Simulation summary

At the r²SCAN level, the (100) face of Si3C2Ge (Imm2) (d_slab = 9.7 Å) shows an E_vac − E_CBM of 4.78 eV.
At the LDA level, a two-dimensional (2D) nanosheet of 1T-HfSe2 (1 monolayer) shows an E_vac − E_CBM of 5.25 eV.
According to PBE, the (100) face of BaLi2Si (Pmmn) (d_slab = 9.3 Å) has an E_vac − E_CBM of 2.59 eV.
At the PBE level, the (100) face of Sn2GeSiO8 (Cmm2) (d_slab = 9.6 Å) shows an E_vac − E_CBM of 6.02 eV.
According to rev-vdW-DF2, a two-dimensional (2D) nanosheet of alpha-GeSe (Pnma) (4-layer-thick film) has an E_vac − E_CBM of 3.92 eV. Measurements on GeSe (Pnma) find an electron affinity of 4.27 eV (ionisation energy less the band gap).
According to PBEsol, the (111) surface of K2S (Fm-3m) (8.5 Å film) has an E_vac − E_CBM of 1.14 eV.
According to PBE, the (100) face of PbSbO2Br (I4mm) (d_slab = 5.9 Å) has an E_vac − E_CBM of 4.11 eV.
According to HSE06, a two-dimensional (2D) nanosheet of BiSbSe3 (with +1.5% equibiaxial strain applied in the sheet plane) (remark: doubtful) has an E_vac − E_CBM of 5.14 eV.